ordered InP0.4As0.2Sb0.4 (Cm) was studied in r²SCAN, where its a equals 7.600 angstrom, its lattice parameter b equals 4.388 angstrom and its unit-cell parameter c equals 18.15 angstrom. As substituting for Se (site 3 of 4) in MgZn4SSe4 (Cm) (1 in 12) was studied in PW91 (remark: doubtful: it includes the strain energy of another functional's geometry), where its substitution energy E_sub equals 2.65 eV. Within PBEsol+D3(BJ), a sheet of InGa5Se3S3 is found to have a theoretical band gap of 2.10 eV. A neutral S-on-W antisite (next to 6 S) in WSSe (P-6m2) (24-atom cell, from the pure elements) was studied in rev-vdW-DF2, where its formation energy equals 5.24 eV. Within SCAN, the (110) surface of Pb2SSe (P4/mmm) (12.0 Å film) is found to have a VBM depth below vacuum of 4.52 eV. The (100) face of θ-Al2O3 (C2/m) (5.8 Å thick) was studied in LDA, where its theoretical lowest direct bandgap equals 4.180 eV. In the lab, bulk Al2O3 (corundum (alpha), R-3c) shows an optical gap of 8.8 eV (300 K, optical spectroscopy). An atomically thin sheet of t-BaSnF4 (2-layer slab) was studied in HSE06, where its VBM depth below vacuum equals 6.26 eV. Within r2SCAN+rVV10, the (11-20) face of Zr2CS MAX phase (5.1 Å thick) is found to have a workfunction of 3.40 eV. The neutral point defect V_Se (next to 3 W) in HfWS2Se2 (P3m1) (simulation box of 24 atoms) was studied in rVV10, where its average displacement of first-nearest-neighbor atoms away from the defect site equals -0.037 angstrom and its largest displacement magnitude among host-lattice atoms equals 0.173 angstrom. Ag4GeCS6 (Cm) was studied in PBE, where its effective mass of electrons equals 0.52 m_0. Within revTPSS, ordered Sn0.25Ge0.5Si0.25O2 (P2) is found to have a theoretical maximum bandgap in the neighbourhood of the Fermi energy of 2.400 eV and a theoretical occupied-unoccupied gap of 2.400 eV. The (010) face of Ru3Al (Immm) (6.5 Å thick) was studied in optB88-vdW, where its workfunction equals 5.19 eV.